Computed values

potassium indium chromium bromide (K2InCrBr6) (space group P21/c, no. 14) by r²SCAN+U+rVV10 => magnetic moment per atom 0.00 μB/atom
1T-HfSe2 by r²SCAN+rVV10 => average Bader volume per Hf atom 13.0 Å3, average Bader volume per Se atom 31.3 Å3
CuZn(SO4)2 (space group P21/c, no. 14) by r²SCAN+U => Zn NQCC (absolute value) 10.8 MHz, highest NQR transition frequency for Zn 3.06 MHz, sulfur electric field gradient (Vzz) -1.71 ×10²¹ V/m², asymmetry parameter of the electric field gradient at S 0.71, S NQCC (absolute value) 2.87 MHz, highest NQR transition frequency for S 1.55 MHz
Sc-Ga-Al compound Sc3Ga3Al2 (space group Cmcm, no. 63) by DFT (r2SCAN) => bulk modulus B 89 GPa
Ag-Au-Zn compound Ag3Au4Zn2 (space group C2/m, no. 12) by DFT (r2SCAN) => avg. Bader charge (Ag) 0.11 e, avg. Bader charge (Au) -0.38 e, avg. Bader charge (Zn) 0.59 e
Sn6AsSe3S2 (space group C2/m, no. 12) by r²SCAN+rVV10 => volume per atom 25.2 Å³ per atom
ordered LiTa0.5Nb0.5OsSi (space group P-4m2, no. 115) by DFT (r2SCAN) => E_above_hull 0.0 meV per atom, E_coh 5.92 eV/atom, mass density 10.9 g/cm³, energy of formation including the spin-orbit interaction -0.523 eV/atom
calcium zirconium tin oxide (Ca2ZrSnO6) (space group R3, no. 146) by DFT (r2SCAN) => number of electrons in occupied 2p states per O atom 5.1, occupied O 2p band center relative to the valence band maximum -1.45 eV
Mg-Fe-Rh compound Mg2FeRh3 (space group P4/mmm, no. 123) by DFT (r2SCAN) => magnetic moment per atom 0.00 μB/atom
Ca6P2N (space group P21/c, no. 14) by r²SCAN+rVV10 => minimum Ca–N interatomic distance 2.37 angstrom, minimum Ca–P interatomic distance 2.87 angstrom
hexagonal Laves phase LaOs2 by DFT (r2SCAN) => lanthanum electric field gradient (Vzz) -5.40 ×10²¹ V/m², asymmetry parameter of the electric field gradient at La 0.00, La NQCC (absolute value) 26.9 MHz, highest NQR transition frequency for La 5.77 MHz
palladium chromium selenide (PdCrSe4) (space group Imma, no. 74) by DFT (r2SCAN) => volume per atom 21.8 Å³ per atom
Zr6PtSn (space group Pm-3) by DFT (r2SCAN) => lightness in the CIE L*a*b* color space 87, CIE a* 3, CIE 1976 b* coordinate 10, CIELAB chroma C* 10
Y-Pd-Ga compound Y2PdGa (space group P4/mmm, no. 123) by DFT (r2SCAN) => avg. Bader charge (Y) 1.57 e, avg. Bader charge (Pd) -1.71 e, avg. Bader charge (Ga) -1.44 e
iron hafnium fluoride (FeHf2F11) (space group Ibam, no. 72) by r²SCAN+U => electron DOS effective mass 24 m₀, effective density of states for electrons at room temperature 2.9e+21 cm^-3, gap to the next-higher conduction band in the same spin channel 0.00 eV, effective mass of a hole (m*h) 12 m₀, valence-band density-of-states effective mass 12 m₀, hole effective density of states (Nv) at room temperature 1.1e+21 cm^-3
KNaReCl6 (space group P-31c) by hybrid DFT (HSE06) => computed band gap 3.14 eV
calcium silver aluminum sulfide (CaAg2AlS4) (space group I-42m, no. 121) by DFT (r2SCAN) => S NQCC (absolute value) 13.6 MHz, highest NQR transition frequency for S 7.66 MHz
molybdenum chromium carbide (Mo3Cr3C) (space group Fd-3m, no. 227) by DFT (r2SCAN) => saturation magnetization 0.12 T, electron spin polarisation at εF 42 %
Cu6FeGeSe8 (space group F-43m, no. 216) by DFT (r2SCAN) => bulk modulus B 72 GPa
Na-Hg compound Na3Hg2 (space group P42/mnm, no. 136) by DFT (r2SCAN) => volume per atom 27.5 Å³ per atom; vs measured: volume 27.57 Å³/atom (193 K, diffraction)
lanthanum ytterbium selenide (LaYbSe3) (space group Cmcm, no. 63) by r²SCAN+rVV10 => lightness in the CIE L*a*b* color space 55, CIE a* 0.00, CIE 1976 b* coordinate -2, CIELAB chroma C* 2
barium cerium sulfide (Ba2Ce3S8) (space group C2/m, no. 12) by r²SCAN+rVV10 => minimum Ce–S interatomic distance 2.67 angstrom, minimum Ba–S interatomic distance 3.09 angstrom
Ra(OH)Cl (space group Pnma) by DFT (r2SCAN) => avg. Bader charge (Ra) 1.66 e, avg. Bader charge (O) -1.36 e, avg. Bader charge (H) 0.52 e, avg. Bader charge (Cl) -0.83 e
francium lanthanum telluride (FrLaTe4) (space group P4/nbm, no. 125) by r²SCAN+rVV10 => formation energy per atom -1.19 eV/atom
Zr2Co2Pt (space group P4/mbm) by DFT (r2SCAN) => unscreened intraband plasma energy 3.87 eV, lowest bare plasma energy over all polarisations 3.66 eV, lowest volume plasmon energy Ep 14.72 eV, solar absorptivity of the opaque material 41 %, T_lum (film thickness 10 nm) 21 %, width of the photon-energy range with hyperbolic dispersion 0.00 eV
C13H10ClN3OS (space group P-1, no. 2) by r²SCAN+rVV10 => hole effective mass at 9 degrees from the crystallographic a direction 19 m₀
CsIrHF6 (space group P1, no. 1) by DFT (r2SCAN) => absolute difference between majority- and minority-spin VBM energies 0.25 eV, CBM offset between the two spin channels 2.14 eV
BaCuVTe3 (space group Cmcm) by r²SCAN+rVV10 => magnetic moment per atom 0.34 μB/atom
Sr-Au-Al compound Sr2AuAl (space group P21/m, no. 11) by DFT (r2SCAN) => C44 9.8 GPa, C55 15.9 GPa, C66 10.9 GPa, C15 3.5 GPa, C25 -2.1 GPa, C35 -5.7 GPa
β-GaBr2 by r²SCAN+rVV10 => rigidity modulus 4.4 GPa, E-modulus 11.9 GPa, ν 0.35, mass density 4.12 g/cm³, inverse volume compressibility 13.1 GPa, universal anisotropy factor AU 2.2; vs measured: GaBr2 (phase not stated): density 3.46 g/cm³
La2V2N3 (space group C2/m) by hybrid DFT (HSE06) => magnitude of the largest V magnetic moment within atomic spheres 1.11 μ_B
SnSe (space group P63/mmc) by r²SCAN+rVV10 => volume per atom 27.1 Å³ per atom; vs measured: SnSe (Fm-3m): volume 27.27 Å³/atom (diffraction)